First-principles data

crystal; space group; system; lab value; functional; remark; result
Ti₂AlCu; No. 99; -; -; EAM (force field); without LO-TO splitting; top optical phonon 282 cm-1
ordered GaP₀.₅Sb₀.₅; No. 115; (001) in-plane biaxial strain of +1.5%; -; PBE+D4; -; volume 24.6 Å³/atom
ZrAl3-type Pd3Tl; I4/mmm; +1% biaxial strain in the (110) plane; -; PET-OMAD-S (machine-learned potential); -; volume 16.2 Å³/atom
InS; No. 160; -; InS (Pnnm): smallest direct gap = 2.45 eV (single crystal, 290 K, electroreflectance); HSE06@PBE; -; computed smallest direct gap 1.310 eV
Zn₂Al₂O₅; No. 194; -; -; HSE06@PBE; -; computed band gap 4.05 eV
D03 TaW₃; -; -; -; PW91; -; volume 16.6 Å³/atom
Sr₂ZrRuO₆; No. 123; -; -; MACE-MPA-0 (machine-learned potential); -; "shear modulus (Hill average) 74.10 GPa; Young's modulus (Hill average) 191.9 GPa; Poisson's ratio (Hill average) 0.295; longitudinal speed of sound in a polycrystal 6.757 km/s; transverse speed of sound in a polycrystal 3.643 km/s; elastic Debye temperature 504.9 K"
In₃GaSbP₃; No. 160; (0001) in-plane biaxial strain of -1.5%; -; r2SCAN meta-GGA; -; lowest optical phonon at the zone centre (negative if imaginary) 57.15 cm⁻¹
In₅AlN₆; No. 8; external pressure of 7.5 GPa; -; HSE06@PBE; -; computed smallest direct gap 1.295 eV
ordered Sn₀.₂₅Ge₁.₇₅Pb; No. 156; -; -; PET-MAD-S 1.6 (machine-learned potential); without LO-TO splitting; top optical phonon 256 cm-1
CsLaSn₂O₆; No. 121; -; -; HSE06 hybrid DFT; -; computed band gap 2.48 eV
ordered CuS₀.₅Se₀.₅; No. 156; +1.5% biaxial strain parallel to (0001), zero out-of-plane strain; -; PET-OMat-S (machine-learned potential); -; "energy relative to the unstrained cell 4.963 meV/atom; mean in-plane stress, positive in tension 2.764 GPa"
Ag; Fm-3m; at 5 GPa; "Ag (Fm-3m) at ambient pressure: density = 10.5 g/cm³ (pure); Ag (cubic, Fm-3m) at ambient pressure: a = 4.08 Å (300 K)"; DFT (PBE); -; "lattice constant a 4.081 Å; density 10.54 g/cm³; mean distance to the nearest neighbour 2.885 Å; shortest distance from Ag to its first shell of neighbours 2.885 Å; longest distance from Ag to its first shell of neighbours 2.885 Å; change in volume -4.745 %"
InGaAlAs₃; No. 156; -; -; GFN1-xTB (tight binding); without LO-TO splitting; top optical phonon 326 cm-1
Sn2GeSiO8; I-4; -; -; AM05; -; computed band gap 1.53 eV
GeRuSe4; Cmmm; -; -; DFT (PBE); -; "lattice constant a 8.289 Å; lattice constant b 8.304 Å; lattice constant c 3.940 Å; density 5.995 g/cm³; mean distance to the nearest neighbour 2.504 Å; shortest distance from Ru to its first shell of neighbours 2.483 Å"
wolframite InTaO4; P2/c; -; volume = 11.98 Å³/atom (diffraction); MACE-MPA-0 (machine-learned potential); -; volume 12.5 Å³/atom
TiOCl; No. 59; (001) in-plane biaxial strain of -1.5%; unstrained TiOCl (Pmmn): volume = 17.14 Å³/atom (diffraction); rVV10; -; volume 16.2 Å³/atom
Li6In5Al; P3m1; -; -; DFT (PBEsol); doubtful: it includes the strain energy of another functional's geometry; energy of formation -0.28 eV/atom
NaCuGa₂O₄; No. 187; -; -; DFT (PBEsol); -; energy of formation -1.49 eV/atom
InAl2GaPAs3; Pm; +0.5% biaxial strain in the (001) plane; -; PET-OMAD-S+D3(BJ) (machine-learned potential); -; volume 22.8 Å³/atom
WMo₃S₆Te₂; No. 44; (010) in-plane biaxial strain of -3%; -; r2SCAN+D3(BJ); -; "longest distance from Te to its first shell of neighbours 2.701 Å; strain normal to the (010) plane 1.292 %"
Hf₃SnS₈; No. 121; -; -; DFT (PBEsol); -; volume 20.0 Å³/atom
rock-salt RbCl; No. 225; -; band gap = 8.2 eV (NaCl type); HSE06@PBE; -; computed smallest direct gap 6.236 eV